According to SCAN, InGaP₂ (space group P3m1, trigonal) has a calculated largest Eg near the Fermi energy of 1.023 eV and a calculated occupied-unoccupied gap of 1.023 eV. When InGaP2 (alloy, F-43m) is measured, the band gap is 1.9 eV (295 K).
At the HSEsol level, neutral Zn on the Hg site (Zn_Hg) (next to 1 S and 3 Se) in Hg₂Zn₂S₃Se (space group P3m1, trigonal) (supercell of 32 atoms) shows a calculated largest Eg near the Fermi energy of 0.782 eV and a calculated occupied-unoccupied gap of 0.782 eV.